{"compound": "LaZn2GeN", "space_group": "Cmcm", "method": "PET-OMAD-S (machine-learned potential)", "bulk modulus B0 [GPa]": 92}
{"compound": "intermetallic PdPt3Ni6", "space_group": "Pm", "method": "MACE-MPA-0 (machine-learned potential)", "bulk modulus B0 [GPa]": 208}
{"compound": "Ga3Al2N3As2", "space_group": "R3m", "method": "PET-OMat-S (machine-learned potential)", "bulk modulus B0 [GPa]": 98}
{"compound": "intermetallic Au8Zn2Sn", "space_group": "C2/m", "method": "DFT-PBEsol", "bulk modulus B0 [GPa]": 134}
{"compound": "LuScS2Br2", "space_group": "Pmm2", "method": "rVV10", "bulk modulus B0 [GPa]": 29}
{"compound": "C8N4H24BrCl", "space_group": "P21", "method": "DFT-r2SCAN", "bulk modulus B0 [GPa]": 12}
{"compound": "magnesium beryllium tin phosphide MgBeSn2P4", "space_group": "I-4", "method": "DFT-HSE06", "bulk modulus B0 [GPa]": 72}
{"compound": "intermetallic Mo2Pt4Ni3", "space_group": "C2/m", "method": "MACE-MPA-0 (machine-learned potential)", "bulk modulus B0 [GPa]": 274}
{"compound": "Pt4Cu2InGa", "space_group": "I4/mmm", "method": "DFT-r2SCAN", "bulk modulus B0 [GPa]": 201}
{"compound": "RuNi4", "space_group": "Immm", "method": "SevenNet-0 (machine-learned potential)", "bulk modulus B0 [GPa]": 242}
{"compound": "La4PdPSe2", "space_group": "P2/m", "method": "DFT-r2SCAN", "bulk modulus B0 [GPa]": 69}
{"compound": "tantalum niobium nitride TaNbN2", "space_group": "P-6m2", "method": "DFT-PBEsol", "bulk modulus B0 [GPa]": 351}
{"compound": "rock-salt GeSe", "space_group": "Fm-3m", "measured": "GeSe (Pnma): bulk modulus = 37.9 GPa", "method": "rev-vdW-DF2", "bulk modulus B0 [GPa]": 62}
{"compound": "HfTi3Se8", "space_group": "P1", "method": "SevenNet-l3i5+D3(BJ) (machine-learned potential)", "bulk modulus B0 [GPa]": 71}
{"compound": "intermetallic Ca2Mg6Y", "space_group": "P6/mmm", "method": "PET-OMat-S (machine-learned potential)", "bulk modulus B0 [GPa]": 30}
{"compound": "Nb2AgF12", "space_group": "P-1", "method": "rVV10", "bulk modulus B0 [GPa]": 18}